PET-OMAD-S (machine-learned potential) gives orthorhombic MgAlInS4 (space group Imma, No. 74) a V/N of 20.4 Å^3/atom.
DFT (r2SCAN) gives the (010) surface of orthorhombic CaCl2 (space group Pnnm) (9.6 Å film) an ionization energy of 8.12 eV.
LAK gives LiRhAl2 (space group Fm-3m) a density of states N(E) averaged over approximately EF ± 0.4 eV of 0.356 states/eV per atom.
DFT (r2SCAN) predicts that monoclinic TaMoS4 (space group Pm, No. 6) has a calculated Eg of 0.00 eV.
DFT (PBEsol) predicts that the (100) surface plane of tetragonal Ga5AsSb4 (space group I-4, No. 82) (d_slab = 4.8 Å) has a calculated Eg of 0.00 eV. As measured, bulk GaAs0.2Sb0.8 (alloy, F-43m) has a band gap of 0.68 eV (polycrystal, 300 K, optical).
hybrid DFT (HSE06) predicts that In2Al3P5 (space group Imm2) has a calculated Eg of 1.93 eV.
hybrid DFT (HSE06) gives the (010) surface of NbVO5 (space group Cm) (5.5 Å film) a conduction band minimum below the vacuum level of 4.34 eV.
WC predicts that the Ag(Sr) defect in rock-salt strontia (12.5% Ag substitution) (remark: doubtful) has a cell spin magnetic moment of 0.168 μ_B and a largest local spin magnetic moment μ_spin of 0.039 μ_B.
DFT (PBEsol) gives the (111) surface plane of L12 MnNi3 (d_slab = 6.1 Å) an electron work function of 4.96 eV.
DFT (PBE) predicts that Y3ScGaInN6 (space group Cm) has a harmonic mean of the directional hole effective masses of 0.562 m₀.
PBEsol+D3 predicts that a two-dimensional structure of skippenite (Bi2Se2Te) (space group R-3m, No. 166) (1 layer thick) has a calculated Eg (direct) of 1.228 eV. In the lab, bulk Bi2Se2Te (alloy, R-3m) shows a band gap of 0.25 eV (ARPES at 10-80 K).
PBE+D3(BJ) gives the As(S) defect in trigonal ZrHfS2Se2 (space group P-3m1, No. 164) (1 of 8 replaced) an energy of substitution of 2.53 eV.
DFT (PBEsol) predicts that the neutral S(Se) defect in tetragonal Zn2SSe (space group P-4m2, No. 115) (32-site supercell) has a mean outward displacement of first-shell atoms from the defect site of -0.089 Å and a largest displacement magnitude among host-lattice atoms of 0.089 Å.
PET-MAD-S 1.6 (machine-learned potential) gives the (11-20) surface plane of trigonal SnGe4Si (space group P3m1, No. 156) (6.1 Å slab, dangling bonds saturated with H) a surface formation energy with respect to the bulk and H2 molecules of 0.364 J/m^2.
LAK predicts that tetragonal AuTl2 (space group I4/mcm, No. 140) has a density of states N(E) averaged over approximately EF ± 0.4 eV of 0.408 states/eV per atom.
PET-OMat-S (machine-learned potential) predicts that the (11-20) surface plane of rhombohedral PdHfO3 (space group R-3, No. 148) (d_slab = 5.5 Å) (remark: doubtful: the cells may differ in a second way, such as a distortion that only some of them made, so their differences needn't come from the stated change) has a surface energy of 0.43 J/m^2.
DFT (PBE) gives the (10-10) surface plane of rhombohedral InGaS3 (space group R32, No. 155) (d_slab = 7.4 Å) an ionization energy of 6.27 eV.
SevenNet-l3i5 (machine-learned potential) predicts that the (11-20) surface plane of hexagonal HfMoN2 (space group P-6m2, No. 187) (d_slab = 8.9 Å) has a surface energy of 1.48 J/m^2.
DFT (PBEsol) predicts that Si substituting for N (6-fold site) in LaTaN2O (space group Fmmm) (1 in 12) has a cell parameter a of 7.915 Å, a length of lattice vector b of 7.966 Å, a c of 8.548 Å, a mean distance between the dopant and its 2 nearest neighbours of 2.361 Å and a per-atom volume change ΔV/V0 of 4.278 %.
DFT (PBE) gives the P(Se) defect (next to 3 Bi and 3 Sb) in a sheet of GeBiSbSe4 (1 of 16 replaced) (remark: doubtful: the moment doesn't fit the electron count, so bands are partly filled on this k-mesh) a cell spin magnetic moment of 0.777 μ_B and a largest local spin magnetic moment μ_spin of 0.079 μ_B.
DFT (PBEsol) predicts that the Ga(Al) defect (site 3 of 5) in hexagonal AgAl4 (space group P-6m2, No. 187) (1 of 32 replaced) has a density of states N(E) averaged over approximately EF ± 0.4 eV of 0.376 states/eV per atom.
DFT (PBE) predicts that orthorhombic PtNiSi2 (space group Pmc2_1, No. 26) has a V/N of 13.8 Å^3/atom.
hybrid DFT (HSE06) predicts that the (100) surface of Sc2O3 (space group C2/m) (11.3 Å film) has an ionization energy of 7.50 eV.
DFT (r2SCAN) predicts that a neutral N vacancy (site 2 of 4) in Ge3N4 (space group P31c) (28-atom cell) has a cell spin magnetic moment of 0.999 μ_B and a largest local spin magnetic moment μ_spin of 0.137 μ_B.